Calculated properties

We ran r2SCAN on PrCuSi (P63/mmc) and found that its imaginary part of the interband dielectric function at 3 eV is 9.5 and its imaginary part of the interband dielectric function at 5 eV is 10. Experiment gives C6H3N2SBr (P-1) a volume of 13.04 Å³/atom (293 K, diffraction). When C6H3N2SBr (P-1) is calculated with r²SCAN+rVV10, the volume per atom is 12.6 Å^3/atom.